Computed values

- Ca2TeSe (space group P4/mmm): evGW0@r2SCAN calculated smallest direct gap 1.638 eV
- Rh4CuZnGa2 (space group P4/mmm), P4/mmm order with 33% unlike pairs: DFT-r2SCAN volume 13.3 Å³ per atom
- C3H9ISn (space group No. 11), at p = 4.5 GPa: PET-OMAD-S+D3(BJ) (machine-learned potential) volume 9.5 Å³ per atom
- SrBiO3 (space group P21/c), +3% biaxial strain in the (010) plane: DFT-r2SCAN mean electron effective mass 0.37 electron masses
- Al6O (space group R-3m): DFT-r2SCAN (remark: without LO-TO splitting) highest zone-center phonon frequency 676 cm⁻¹
- Hf5Zn4Al (space group P4/mmm): DFT-HSE06 (remark: doubtful) density of states within about 0.2 eV of the Fermi level 0.310 states/eV per atom
- Cu2GeSSe2 (space group No. 36): PET-MAD-S 1.6 (machine-learned potential) volume 20.4 Å³ per atom
- TlC4O2F2 (space group No. 2): DFT-PBEsol (remark: doubtful) hole mass (harmonic mean over directions) 2.880 m_e
- Sr2BiI (space group P4/mmm): DFT-r2SCAN bulk modulus 28 GPa
- tetragonal caesium perrhenate (space group No. 141): DFT-PBEsol mean electron effective mass 2.29 electron masses
- RhAg3Cu4 (space group No. 139): DFT-PBEsol calculated band gap 0.00 eV
- CdRuNi2C (space group P4/mmm): r2SCAN+rVV10 calculated band gap 0.00 eV
- Cd3Hg2Zn3S8 (space group No. 156): DFT-PBEsol calculated smallest direct gap 0.549 eV
- BeCdZnSe3 (space group No. 44): DFT-PBEsol transverse speed of sound in a polycrystal 2.227 km/s, elastic Debye temperature 264.2 K
- ZnY2Cu2 (space group No. 127): DFT-r2SCAN (remark: doubtful) density of states within about 0.2 eV of the Fermi level 0.776 states/eV per atom
- SnO (space group Pnma), on the lattice of PbO: r2SCAN+rVV10 shear modulus (Hill average) 16.54 GPa, Young's modulus (Hill average) 39.78 GPa, Poisson's ratio (Hill average) 0.203
- CHN5O3 (space group No. 9): HSE06+D3(BJ) calculated band gap 4.53 eV
- Cu3AuS2 (space group No. 155), uniaxial [0001] strain of +1.5%: DFT-r2SCAN lattice constant a 6.911 Å, lattice constant c 8.286 Å, density 6.566 g/cm³, mean distance to the nearest neighbour 2.186 Å, shortest distance from S to its first shell of neighbours 2.160 Å, longest distance from S to its first shell of neighbours 2.313 Å
- Zr3CoSi3 (space group No. 12): PET-OMat-S (machine-learned potential) formation energy -0.91 eV per atom
- VSn3S7Se (space group No. 156), biaxial ε∥ = -3%, (0001) plane: rVV10 lattice constant a 3.576 Å, lattice constant c 23.82 Å, density 4.471 g/cm³, mean distance to the nearest neighbour 2.556 Å, shortest distance from Sn to its first shell of neighbours 2.575 Å, longest distance from Sn to its first shell of neighbours 2.692 Å
- U4Ir4TlIn (space group No. 83), biaxial ε∥ = +0.75%, (001) plane: DFT-r2SCAN (remark: doubtful) energy relative to the unstrained cell 1.076 meV/atom, mean in-plane stress, positive in tension 1.171 GPa
- HgCN2 (space group P21/c), -1.5% biaxial strain in the (001) plane, other dimensions held: r2SCAN+rVV10 onset of strong absorption (10 per μm) 3.166 eV, reflectance at 589 nm 17.30 %, refractive index at 589 nm 2.424, extinction coefficient at 589 nm 0.000, refractive index at 193 nm 2.036, extinction coefficient at 193 nm 1.237
- ScNbN2 (space group No. 156): DFT (LDA) calculated band gap 0.00 eV
- Hf2NbAl (space group No. 63): DFT-HSE06 density of states within about 0.2 eV of the Fermi level 0.551 states/eV per atom
- CH3F2NOS (space group No. 2), at p = 0.5 GPa: HSE06+D3 calculated band gap 7.01 eV
- Re3Pt5 (space group No. 65): SevenNet-0 (machine-learned potential) volume 15.1 Å³ per atom
- distrontium iridium tetroxide (space group No. 123), biaxial ε∥ = -2%, (100) plane: DFT-PBEsol volume 15.2 Å³ per atom [observed: unstrained Sr2IrO4 (I41/acd): volume = 13.89 Å³/atom (diffraction)]
- HfAuB4 (space group No. 191): mBEEF volume 10.1 Å³ per atom
- BaNiGa2 (space group No. 63): DFT-HSE06 density of states within about 0.2 eV of the Fermi level 0.432 states/eV per atom
- ScZn4As2 (space group No. 136): DFT-r2SCAN formation energy -0.16 eV per atom
- Ta3Pd (space group No. 223): EAM (force field) lowest optical phonon at the zone centre (negative if imaginary) 74.79 cm⁻¹
- magnesium scandium sulfide (space group No. 166): rev-vdW-DF2 (remark: doubtful) hole mass (harmonic mean over directions) 2.109 m_e